V3Se4 (C2/m): calculated and measured properties

Volume
- calculated, LDA: 17.14 Å³/atom
- calculated, MACE-MPA-0 (machine-learned potential): 18.4 Å³/atom
- calculated, PET-OMat-S (machine-learned potential): 18.04 Å³/atom
- calculated, PBEsol: 17.04 Å³/atom
- calculated, r2SCAN+rVV10: 19.06 Å³/atom
- calculated, r2SCAN: 19.39 Å³/atom
- experiment: 18.24 Å³/atom (diffraction)